DFT results

compound	space group	system	method	remark	result	measured
TaSeS	P3m1	3 + 3 superlattice	DFT-LDA	-	near-Fermi-level density of states (DOS, window half-width ≈ 0.4 eV) 0.497 states/eV per atom	-
Al$_{2}$Pt$_{2}$NiTi	Amm2, #38	-	HSE06 hybrid DFT	-	near-Fermi-level density of states (DOS, window half-width ≈ 0.4 eV) 0.503 states/eV per atom	-
PbTi$_{3}$	Pm$\bar{3}$n, #223	-	r2SCAN+rVV10	doubtful: the cells may be in different spin or electronic states, so their differences needn't come from the stated change	near-Fermi-level density of states (DOS, window half-width ≈ 0.4 eV) 0.793 states/eV per atom	-
Er2BiSe	R-3m	-	DFT (PBEsol)	doubtful	near-Fermi-level density of states (DOS, window half-width ≈ 0.4 eV) 2.969 states/eV per atom	-
Nb$_{2}$Te$_{2}$S	C2/m, #12	-	r2SCAN meta-GGA	-	near-Fermi-level density of states (DOS, window half-width ≈ 0.4 eV) 0.335 states/eV per atom	-
Ni6SnSb	Fm-3m	1 + 1 superlattice	vdW-DF3-opt1	-	near-Fermi-level density of states (DOS, window half-width ≈ 0.4 eV) 0.625 states/eV per atom	-
Heusler Co$_{2}$FeSi	-	-	DFT (PBEsol)	-	near-Fermi-level density of states (DOS, window half-width ≈ 0.4 eV) 1.155 states/eV per atom; spin polarization near the Fermi level -67.68 %; largest on-site spin moment 2.666 μ_B; magnetocrystalline anisotropy K per atom (K > 0 for an easy axis) 0.000 meV/atom; K$_{u}$ 0.000 MJ/m³; orbital magnetic moment μ$_{L}$ of the most magnetic species 0.067 μ_B	ordered moment 2.6 μB (L2_1 full Heusler, for Fe, 300 K, XMCD at L2)
GePbC	I4$_{1}$md, #109	-	MS-B86bl	doubtful: the cell's symmetry or starting geometry may have kept it from a lower structure	near-Fermi-level density of states (DOS, window half-width ≈ 0.4 eV) 0.439 states/eV per atom	-